DFT results

Hf$_2$AlKO$_6$ (space group P4/mmm) / MACE-MPA-0 (machine-learned potential) / volume: 13.8 Å³ per atom
Mn$_2$TeSe$_2$O$_8$ (space group C2/c) / PBE+U / volume: 16.9 Å³ per atom
SnAl$_2$O$_5$ (space group Cmcm) / rigid-ion Morse (force field) / volume: 10.8 Å³ per atom
Mo$_2$WTaS$_8$ (space group Pmm2), -0.8% uniaxial deformation along [001] / GFN1-xTB (tight binding) / volume: 17.0 Å³ per atom
WSeTe (space group P-6m2) / rev-vdW-DF2 / volume: 22.9 Å³ per atom
CdS (space group P6$_3$mc) / r2SCAN / volume: 25.4 Å³ per atom [measured: CdS (F-43m): volume = 24.81 Å³/atom (diffraction)]
GeC (space group P3m1), -4.5% biaxial strain in the (0001) plane / MACE-MPA-0 (machine-learned potential) / volume: 11.5 Å³ per atom
AlCo (space group R$\bar{3}$m), biaxial ε$_∥$ = +2%, (0001) plane / PBEsol / volume: 12.3 Å³ per atom
Cd$_4$BeSe$_2$Te$_3$ (space group Cm), +1% uniaxial deformation along [001] / PET-OMAD-S+D3(BJ) (machine-learned potential) / volume: 28.0 Å³ per atom
Cd$_6$S$_3$SeTe$_2$ (space group P3m1) / LDA / volume: 27.0 Å³ per atom
WNbPb$_2$O$_6$ (space group P4/mmm), external pressure of 8 GPa / r2SCAN / volume: 12.7 Å³ per atom
VLi$_3$Te$_3$S (space group R3m) / PBEsol / volume: 30.5 Å³ per atom
TaO$_2$F (space group P4$_2$/mmc), biaxial ε$_∥$ = +3%, (001) plane / PET-OMat-S (machine-learned potential) / volume: 16.3 Å³ per atom
Al$_2$GaIn$_3$N$_6$ (space group P3m1), P3m1 ordering, 0% unlike pairs / PBEsol / volume: 13.1 Å³ per atom
CuLi$_2$O$_2$ (space group C2/c), -1.5% uniaxial deformation along [100] / LDA / volume: 9.5 Å³ per atom [measured: unstrained CuLi2O2 (Immm): volume = 9.62 Å³/atom (diffraction)]
GaInSc$_2$N$_4$ (space group P3m1), P3m1 ordering, 40% unlike pairs / PET-OMat-S (machine-learned potential) / volume: 14.3 Å³ per atom
Bi$_2$Na$_2$SO$_3$ (space group Imm2), external pressure of 1 GPa / PBE / volume: 20.1 Å³ per atom
cubic Ag$_2$O / PBE / volume: 18.7 Å³ per atom [measured: volume = 17.50 Å³/atom (diffraction)]
B2 AlIr (space group Pm$\bar{3}$m), external pressure of 8 GPa / MACE-MPA-0 (machine-learned potential) / volume: 13.3 Å³ per atom
MgZnO2 (space group R-3m), -1.2% biaxial strain in the (0001) plane / optB88-vdW / volume: 9.7 Å³ per atom
InSc$_2$N$_3$ (space group I4/mmm) / PBEsol / volume: 11.7 Å³ per atom
cubic HfSrO$_3$ (space group Pm$\bar{3}$m) / PET-OMat-S (machine-learned potential) / volume: 14.2 Å³ per atom
Mo2SSe2Te (space group Cm), +1.2% uniaxial strain along [001] / PET-OMAD-S+D3(BJ) (machine-learned potential) / volume: 19.2 Å³ per atom
CdSnO$_2$ (space group P4mm) / PBE+D3(BJ) / volume: 17.0 Å³ per atom